Simulation summary

Compound	Symmetry	Case	Theory	Remark	Result	measured
α-copper(II) orthovanadate	P$\bar{1}$, triclinic	-	HISS	-	calculated width of the largest electronic gap close to E$_F$ 3.794 eV; calculated occupied-unoccupied gap 3.794 eV; maximum local spin moment 0.800 μ_B	band gap 2.18 eV (powder, diffuse reflectance)
Sr4Hf4O11	Pmm2	-	r2SCAN	-	formation energy from the elements -3.47 eV atom⁻¹	-
(110)-oriented ZrTiAg surface	P4/nmm, tetragonal	film 9.8 angstroms in thickness	r2SCAN	-	⟨d$_{NN}$⟩ 2.833 angstrom; slab thickness d between the centres of the outermost atoms 7.441 angstrom; minimum interatomic distance 2.728 angstrom	-
(111)-oriented Cu3Au-type PtCu$_3$ surface	-	film 4.2 angstroms in thickness	PBEsol	doubtful	N(E) within ~0.2 eV of E$_F$ 0.481 states/eV per atom	-
copper metasilicate	Pmma, orthorhombic	Sb$_{\mathrm{Cu}}$ center, on 1 of 8 sublattice sites	HSE06	not the ground state	total spin magnetic moment of the cell 6 μ_B; maximum local spin moment 0.787 μ_B	-
(101)-oriented ScV$_2$Ga$_4$ surface	I4/mmm, tetragonal	film 4.0 angstroms in thickness	r2SCAN	-	N(E) within ~0.2 eV of E$_F$ 0.868 states/eV per atom	-
Rb2As3	Fmmm	neutral Cu interstitial, 30-atom cell	r2SCAN	-	calculated occupied-unoccupied gap 0.000 eV	-
MoAl$_2$	Cmcm, orthorhombic	-	SCAN+rVV10	-	N(E) within ~0.4 eV of E$_F$ 0.276 states/eV per atom	-
(11$\bar{2}$0)-oriented AgAl$_7$ surface	R$\bar{3}$m, rhombohedral	film 5.7 angstroms in thickness	HSEsol	-	calculated E$_{gap}$ 0.00 eV	-
Ag2AuGaF6	C2/m	(010) surface, 12.8 Å film	WC	-	conduction band minimum below the vacuum level 4.91 eV	-
(100)-oriented SrZnGa surface	Imm2, orthorhombic	film 4.6 angstroms in thickness	PBEsol	-	surface energy σ 0.86 J m-2	-
LiBaBi	P6$_3$/mmc, hexagonal	-	WC	-	calculated width of the largest electronic gap close to E$_F$ 0.419 eV; calculated occupied-unoccupied gap 0.419 eV	-